Calculated properties

MoSiC2 (#115) was studied in r2SCAN+SOC, where its DOS within ~0.2 eV of E_F equals 0.506 states/eV per atom.
antifluorite Li2Te (Fm-3m) (+1.2% uniaxial strain along [111]) was studied in mBJ, where its conduction-band effective mass equals 0.39 m0.
Within DFT-r2SCAN, YB6 (yttrium hexaboride) (#221) (at 5 GPa) is found to have a DOS within ~0.2 eV of E_F of 0.115 states/eV per atom.
Within DFT-r2SCAN, AuNb3 (#223) is found to have a cell volume per atom of 17.7 Å³ per atom. When it is measured, the volume is 17.73 Å³/atom (diffraction).
Pt2Si (I4/mmm) (at 6 GPa) was studied in DFT-PBEsol, where its cell volume per atom equals 14.9 Å³ per atom. In experiments on Pt2Si (I4/mmm) at ambient pressure, the volume is 15.49 Å³/atom (diffraction).
alpha-germanium monotelluride ((0001) in-plane biaxial strain of +1.5%) was studied in DFT-r2SCAN, where its cell volume per atom equals 28.3 Å³ per atom. Experiment gives unstrained GeTe (Fm-3m) a volume of 27.16 Å³/atom (diffraction).
Within PET-OMat-S (machine-learned potential), AlCuNi (#107) (remark: without LO-TO splitting) is found to have a highest optical phonon frequency at Γ of 302 cm^-1.
CaCN2 (R-3m) (on the lattice of CdCN2) was studied in HSE06@PBE, where its computed E_g equals 5.03 eV.